When FeS2 (Pa-3) is measured, the volume is 13.25 Å³/atom (295 K, diffraction). At the revPBE level, pyrite FeS2 (Pa-3) shows a volume of 13 Å³ per atom.
In experiments on UB4 (P4/mbm), the volume is 9.96 Å³/atom (diffraction). At the r2SCAN+D4 level, UB4 (P4/mbm, #127) shows a volume of 10 Å³ per atom.
In the lab, YbIn3 (Pm-3m) shows a volume of 24.51 Å³/atom (diffraction). According to r2SCAN+D3, YbIn3 (Pm-3m) has a volume of 24 Å³ per atom.
In the lab, TmPt3 (Pm-3m) shows a volume of 16.48 Å³/atom (diffraction). According to revPBE, TmPt3 (Pm-3m) has a volume of 17 Å³ per atom.
According to HSE06+D3, NaOsO3 (Pnma, #62) has a volume of 11 Å³ per atom.
When Cu2NiSn (Fm-3m) is measured, the volume is 13.26 Å³/atom (diffraction). At the PET-OMATPES (a learned potential that was trained on r2SCAN), at its own relaxed structure and not DFT's level, Cu2NiSn (Fm-3m, #225) shows a volume of 13 Å³ per atom.
In experiments on GdFe3(BO3)4 (R32), the volume is 9.87 Å³/atom (297 K, diffraction). At the r2SCAN+D3 level, huntite-type GdFe3(BO3)4 shows a volume of 10 Å³ per atom.
In the lab, CoCl2 (R-3m) shows a volume of 21.09 Å³/atom (diffraction). According to r²SCAN, CdCl2-type CoCl2 (R-3m) has a volume of 22 Å³ per atom.
Measurements on GdAlO3 (Pnma) find a volume of 10.38 Å³/atom (295 K, diffraction). According to BEEF-vdW, GdAlO3 perovskite (Pnma, #62) has a volume of 11 Å³ per atom.
Measurements on Sr3Ga3TaSi2O14 (P321) find a volume of 13.15 Å³/atom (diffraction). At the r2SCAN+D4 level, Sr3Ga3TaSi2O14 (P321) shows a volume of 13 Å³ per atom.
Experimentally, TbVO4 (I41/amd) has a volume of 13.58 Å³/atom (diffraction). According to r2SCAN+D4, zircon TbVO4 has a volume of 13 Å³ per atom.
Experiment gives CuGeO3 (Pmma) a volume of 11.98 Å³/atom (diffraction). At the PBE level, orthorhombic CuGeO3 (Pmma, #51) shows a volume of 14 Å³ per atom.
Experiment gives Rb (Im-3m) a volume of 88.14 Å³/atom (77 K, diffraction). At the HSE06 level, Rb (Im-3m, #229) shows a volume of 94 Å³ per atom.
Experiment gives KYbSiS4 (P21) a volume of 24.10 Å³/atom (298 K, diffraction). At the optB86b-vdW level, KYbSiS4 (P21) shows a volume of 24 Å³ per atom.
According to optB86b-vdW, BiTeI (P3m1, #156) has a volume of 38 Å³ per atom.
When Y2Mo4O15 (P21/c) is measured, the volume is 15.79 Å³/atom (293 K, diffraction). At the HSEsol level, Y2Mo4O15 (P2_1/c, #14) shows a volume of 16 Å³ per atom.
In experiments on CuFeS2 (I-42d), the volume is 18.22 Å³/atom (diffraction). According to PBE+D3, CuFeS2 (I-42d, #122) (remark: D3 may have made this false) has a volume of 17 Å³ per atom.
In experiments on SrF2 (Fm-3m), the volume is 15.54 Å³/atom (diffraction). At the PET-OMat (a learned potential that was trained on PBE), at its own relaxed structure and not DFT's level, cubic SrF2 (Fm-3m) shows a volume of 17 Å³ per atom.
At the r2SCAN+D3 level, cubic Cs2SnBr6 shows a volume of 35 Å³ per atom.
When CrSb2 (Pnnm) is measured, the volume is 22.59 Å³/atom (diffraction). At the r2SCAN0 level, marcasite CrSb2 shows a volume of 24 Å³ per atom.
At the HSE06+D3 level, chalcopyrite ZnSiAs2 shows a volume of 21 Å³ per atom.
Measurements on Cs2NaBiCl6 (Fm-3m) find a volume of 31.87 Å³/atom (298 K, diffraction). According to optB88-vdW, elpasolite Cs2NaBiCl6 has a volume of 32 Å³ per atom.
Measurements on Li4GeS4 (Pnma) find a volume of 18.59 Å³/atom (diffraction). At the r2SCAN+D3 level, Li4GeS4 (Pnma) shows a volume of 18 Å³ per atom.
When Cu2ZnGeSe4 (I-42m) is measured, the volume is 21.73 Å³/atom (diffraction). According to r²SCAN, kesterite-type Cu2ZnGeSe4 has a volume of 22 Å³ per atom.